Computed values

According to mBEEF, CdHg₂O₆Se (P-1) (remark: doubtful: it includes the strain energy of another functional's geometry) has a formation energy per atom of -0.82 eV atom⁻¹.
According to HISS, Hf₂N₄Sc₃ (001) (C2/m) (6.7 Å slab) has a work function φ of 3.66 eV.
According to vdW-DF2, LaO₂ (010) (P-1) (12.7 Å slab) has a N(E) within ~0.2 eV of EF of 0.620 states/eV per atom.
According to DFT-HSE06, an iridium atom occupying a nickel lattice site (Ir_Ni) in BaNiO₂ (Cmcm) (25% Ir doping) has a calculated E_LUMO − E_HOMO of 0.000 eV.
At the DFT (LDA) level, the (010) surface of NiAgSe3 (C2/m) (5.8 Å film) (remark: doubtful: it includes the strain energy of another functional's geometry) shows a surface energy per unit area of 0.79 J m⁻².
At the DFT-PBEsol level, a nickel atom occupying a cobalt lattice site (Ni_Co) in BaCoGa₆ (P4/mmm) (sublattice concentration 1/4) shows a substitution energy of -0.57 eV.
At the PET-MAD-S 1.6 (machine-learned potential) level, a neutral La-on-Ir antisite in SrLaIr (P3m1) (27-atom cell, from the pure elements) shows an E_form of 1.58 eV.
According to DFT-HSE06, a phosphorus atom occupying a nitrogen lattice site (P_N) (next to 2 Mg and 4 Zr) in MgN₄Zr₃ (I4/mmm) (sublattice concentration 1/20) has a substitution energy of 3.07 eV.
At the DFT-HSE06 level, O₆Ta₂V (C2/m) shows a calculated widest band gap in the vicinity of the Fermi level of 2.557 eV, a calculated E_LUMO − E_HOMO of 2.557 eV and a largest local spin magnetic moment μ_spin of 2.442 μ_B.
At the PET-OMat-S (machine-learned potential) level, BaSr2Ag6 (P6/mmm) (remark: without LO-TO splitting) shows a highest Γ-point phonon frequency of 143 cm-1.
At the r2SCAN+SOC level, Rh₂ScSi (100) (I4/mmm) (8.2 Å slab) shows a calculated electronic band gap of 0.00 eV.
According to DFT-r2SCAN, a neutral sulfur vacancy (V_S) in Hf₂S₃ (R-3) (S-rich limit, 30-atom supercell) has an E_form of 4.55 eV.
According to PET-OMat-S (machine-learned potential), Al₂As₄Ba₂Sr (C2/m) has a mean atomic volume of 28.9 Å3/atom.
At the DFT (LDA) level, the neutral nickel self-interstitial (Niᵢ) in AgNiTe₂ (R-3m) (28-atom host supercell, chemical potentials taken from the elemental phases) (remark: doubtful: it includes the strain energy of another functional's geometry) shows an E_form of -0.47 eV.
According to DFT-r2SCAN, a lutetium atom occupying a cadmium lattice site (Lu_Cd) in CdCu₂GeTe₄ (I-42m) (sublattice concentration 1/4) (remark: doubtful: it includes the strain energy of another functional's geometry) has a substitution energy of -1.06 eV.
At the r2SCAN+rVV10 level, the (100) surface of CoAgAl2 (I-4m2) (9.1 Å film) shows a surface energy per unit area of 1.93 J m⁻².
According to DFT-PBEsol, the neutral antimony self-interstitial (Sbᵢ) in AuSbSn (P3m1) (supercell of 27 atoms) has a N(E) within ~0.4 eV of EF of 0.461 states/eV per atom.
According to DFT-r2SCAN, Ir₄NiRu₄ (001) (I4/mmm) (5.6 Å slab) has a work function φ of 5.12 eV.
At the DFT (LDA) level, Ag₃Cd₅MgY₃ (Imm2) shows a N(E) within ~0.4 eV of EF of 0.444 states/eV per atom.
According to r2SCAN+SOC, SrPdGa2Si (C2) has a mean atomic volume of 19.4 Å3/atom.
At the RPA@r2SCAN level, Ni6InGaN (F-43m) shows an E_mix (ref. Ni₆In₂N and Ni₆Ga₂N, both Fm-3m) of 12.71 meV atom⁻¹.
At the PET-OMat-S (machine-learned potential) level, PbYb (P4/mmm) shows a mean atomic volume of 27.5 Å3/atom. In experiments on it, the volume is 28.72 Å³/atom (diffraction).
According to DFT-HSE06, Bi₅O₁₄Sb₃ (P-1) has a median photon energy of the optical transitions of 7.267 eV.
At the r2SCAN+D3(BJ)-ATM level, a rhodium atom occupying a germanium lattice site (Rh_Ge) in pyrite-type GeN₂ (Pa-3) (sublattice concentration 1/16) (remark: doubtful: the moment doesn't fit the electron count, so bands are partly filled on this k-mesh) shows a total spin moment ms of the cell of 0.886 μ_B and a largest local spin magnetic moment μ_spin of 0.250 μ_B.
At the rev-vdW-DF2 level, CsMo₃Te₃ (0001) (P6₃/m) (11.4 Å slab) shows a calculated electronic band gap of 0.00 eV.
According to DFT-PBEsol, a chromium atom occupying an aluminum lattice site (Cr_Al) (6-fold site) in theta-Al₂O₃ (sublattice concentration 1/12) has a total spin moment ms of the cell of 3 μ_B.
At the DFT-HSE06 level, a nitrogen atom occupying a carbon lattice site (N_C) in CSi₃ (P-6m2) (sublattice concentration 1/8) (remark: doubtful) shows a N(E) within ~0.4 eV of EF of 0.124 states/eV per atom.
At the DFT-PBEsol level, a neutral iron vacancy (V_Fe) (next to 1 Co and 11 Ni) in CoFe₄Ni₁₁ (C2/m) (48-atom host supercell, chemical potentials taken from the elemental phases) shows an E_form of 1.88 eV.
At the DFT-r2SCAN level, La substituting for Sr (next to 4 P and 3 Pt) in Sr4Pt3P (Pmm2) (1 in 16) shows a cell parameter a of 4.417 Å, a lattice parameter b of 4.399 Å, a length of lattice vector c of 10.96 Å, an average distance from the impurity site to the 7 nearest atoms of 3.109 Å and a change in cell volume per atom of -0.803 %.
According to DFT-HSE06, neutral oxygen in an interstitial position (Oᵢ) in Sn₂Ta (P3₁12) (Ta-rich limit, 27-atom supercell) (remark: doubtful: it includes the strain energy of another functional's geometry) has an E_form of -0.83 eV.
According to DFT (LDA), a nanosheet of F₂O₆P₂Ti (P-3m1) (2L) has a calculated direct band gap of 2.422 eV.
According to DFT-PBEsol, Si substituting for Ge in MnCo2Ge (P4/mmm) (12.5% Si) has a N(E) within ~0.4 eV of EF of 0.461 states/eV per atom, a spin polarization near the Fermi level of 50.59 %, a total spin moment ms of the cell of 40.01 μ_B and a largest local spin magnetic moment μ_spin of 2.983 μ_B.